Relaxed structures from a DFT study of interstitial Co in CdSe (P63mc)

They can include metastable forms and reference structures, such as a clean host or a free molecule. Learned potentials proposed many of the starting structures, and made any amorphous part.

A periodic cell (Cd24CoSe24, charge +2, atomic moments summing to 2.7 μB), relaxed in r2SCAN+rVV10 with forces of up to 0.14 eV/Å left:
49
Lattice="8.6326 0 -7.0431 -4.3163 7.476 -7.0431 4.3163 7.476 7.0431" pbc="T T T"
Cd 4.303 5.065 -10.609
Cd 6.492 8.723 -9.931
Se 4.318 4.986 -7.969
Se 2.2 8.68 -8.005
Se 6.448 8.706 -7.449
Cd 8.492 2.549 -7.242
Cd 2.177 6.208 -7.063
Cd 6.426 13.646 -7.066
Cd 6.432 6.101 -6.922
Cd 4.197 10.014 -6.928
Co -2.208 8.706 -5.555
Se 8.817 2.387 -4.484
Se -2.19 6.45 -4.496
Se -0.204 9.854 -4.499
Se 4.356 2.51 -4.403
Se 2.17 6.231 -4.434
Se 6.441 13.69 -4.44
Se 6.492 6.195 -4.315
Se 4.256 9.965 -4.317
Se 8.639 10.025 -4.306
Cd 6.523 1.219 -3.616
Cd 8.68 4.951 -3.566
Cd -0.019 5.052 -3.613
Cd 2.079 8.701 -3.575
Cd 4.302 4.994 -3.5
Cd 6.464 8.726 -3.517
Cd 10.778 8.723 -3.501
Cd 4.311 12.465 -3.508
Se -0.051 5.031 -0.956
Se -0.078 12.387 -0.956
Se 2.126 1.224 -0.922
Se 8.607 4.937 -0.925
Se 4.282 5.025 -0.863
Se 2.101 8.723 -0.933
Se 6.45 8.707 -0.866
Se 10.714 8.668 -0.866
Se 4.348 12.418 -0.871
Cd 4.406 2.521 -0.226
Cd 2.121 13.55 -0.217
Cd 6.49 6.218 -0.018
Cd 2.105 6.252 -0.026
Cd 4.271 9.91 -0.028
Cd 8.583 9.989 -0.023
Cd 0.08 9.992 0.131
Se 6.444 6.178 2.643
Se 2.134 6.262 2.606
Se 4.26 10.009 2.634
Cd 6.459 8.726 3.246
Cd 4.241 4.947 3.43
